Simulation summary

Crystal & Symmetry & Case & expt. & Method & Remark & Calculated electronic band gap [eV] \\
\hline
Cs2TeI6 & Fm-3m & on the r2SCAN+rVV10 structure & optical gap = 1.59 eV (UV-vis reflectance) & G0W0 from r²SCAN & - & 2.22 \\
B2 O10 Pb4 S1 & P2$_1$/c, monoclinic & at the r2SCAN geometry & band gap = 4.03 eV (monoclinic) & r²SCANh & - & 4.17 \\
gamma-Ge$_3$N$_4$ & - & - & - & B3LYP & - & 3.66 \\
Ag7 As1 S6 & P2$_1$3, cubic & - & - & r²SCAN+D3 & - & 0.82 \\
Ca1 I2 & P$\bar{3}$m1, trigonal & - & band gap = 6.0 eV & B3LYP & it relaxed far from the starting structure & 5.51 \\
pyrite-type RhSe2 & Pa-3 & - & RhSe2 (phase not stated): optical gap = 0.6 eV (300 K, direct) & PBE & - & 0.00 \\
Bi1 Cl1 Te1 & P6$_3$mc, hexagonal & geometry optimized at the r²SCAN+rVV10 level & band gap = 0.77 eV (an absorption edge that doping may raise slightly, at 5 K, by infrared transmission, on thin flakes) & QSGW & - & 2.32 \\
triclinic CuWO4 & P-1 & - & band gap = 2.3 eV (triclinic, wolframite-related, 300 K, optical absorption) & r²SCAN+D4 & - & 1.21 \\
Bi2 Mn1 Te4 & R$\bar{3}$m, rhombohedral & - & band gap = 0.17 eV (single crystal, 30 K, infrared interband onset) & PBE+D3 & D3 may have made this false & 0.27 \\
1:2 ordered perovskite Ba$_3$MgTa$_2$O$_9$ & - & at the r2SCAN geometry & - & HISS & - & 5.64 \\
tetragonal Zn$_3$P$_2$ & - & at the r2SCAN geometry & band gap = 1.5 eV (300 K, direct) & DD-RSH-CAM with spin-orbit coupling & - & 1.37 \\
Cs2TlAgBr6 & Fm-3m & on the r2SCAN+rVV10 structure & band gap = 0.95 eV & GLLB-SC & - & 0.00 \\
Ba2 Gd1 In1 Te5 & Cmc2$_1$, orthorhombic & - & - & r²SCAN0 & - & 2.34 \\
Cl2 Hg1 & Pnma, orthorhombic & - & optical gap = 4.45 eV (300 K, optical absorption edge) & AM05 & it relaxed far from the starting structure & 3.50 \\
sanbornite (BaSi$_2$O$_5$) & - & - & - & HSEsol & - & 6.59 \\
Ca1 Nb2 O6 & Pbcn, orthorhombic & - & - & r²SCAN0 & - & 6.54 \\
filled skutterudite CeFe4P12 & Im-3, #204 & - & optical gap = 0.23 eV (filled skutterudite, optical) & revTPSS & - & 0.53 \\
Li1 P1 Zn1 & F$\bar{4}$3m, cubic & at the r2SCAN geometry & band gap = 2.04 eV (direct) & an optimally tuned hybrid with spin-orbit coupling & - & 2.01 \\
chalcopyrite AgAlS$_2$ & I$\bar{4}$2d, tetragonal & at the r2SCAN geometry & band gap = 3.19 eV (single crystal, 300 K, thermoreflectance) & DD-r²SCANH with spin-orbit coupling & - & 3.76 \\
Al4 Ba1 Se7 & Pc, monoclinic & geometry optimized at the r²SCAN+rVV10 level & - & CAM-B3LYP & - & 6.21 \\
Na2 S6 Sn2 Zn1 & Fdd2, orthorhombic & - & band gap = 2.71 eV (orthorhombic) & PBE & - & 1.68 \\
Eu1 O4 P1 & P2$_1$/c, monoclinic & - & - & r²SCANh & - & 1.81 \\
kotoite-type Ni$_3$(BO$_3$)$_2$ & - & based on the r²SCAN + U crystal structure & - & G0W0 from r²SCAN & by VASP & 4.79 \\
orthorhombic GeS & Pnma, orthorhombic & - & band gap = 1.8 eV (300 K) & r²SCAN+rVV10 & - & 1.29 \\
Cl4 Cs2 Hg1 & Pnma, orthorhombic & - & - & optB88-vdW & - & 2.72 \\
Bi2 O6 Sr1 & P$\bar{3}$1m, trigonal & - & band gap = 1.93 eV (PbSb2O6 type) & r²SCAN0 & - & 4.07 \\
orthorhombic LaScO$_3$ & Pnma, orthorhombic & at the r2SCAN geometry & band gap = 6.0 eV (onset of optical conductivity) & r²SCANh & - & 5.51 \\
Cs1 S2 Sb1 & P2$_1$/c, monoclinic & - & - & BEEF-vdW & - & 1.81 \\
Pb1 Te3 Tl4 & I4/mcm, tetragonal & geometry optimized at the r²SCAN+rVV10 level & band gap = 0.19 eV (tetragonal, single crystal, ellipsometry / UV-vis diffuse reflectance) & G0W0 from r²SCAN & - & 0.65 \\
As2 Fe2 Sr1 & I4/mmm, tetragonal & - & - & HSE06+D3 & - & 0.17 \\
monoclinic PbCrO$_4$ & - & at the r2SCAN geometry & band gap = 2.3 eV & B3LYP & - & 3.24 \\
chalcopyrite CuGaS$_2$ & - & - & band gap = 2.43 eV (chalcopyrite, 300 K) & r²SCAN0 & - & 3.23 \\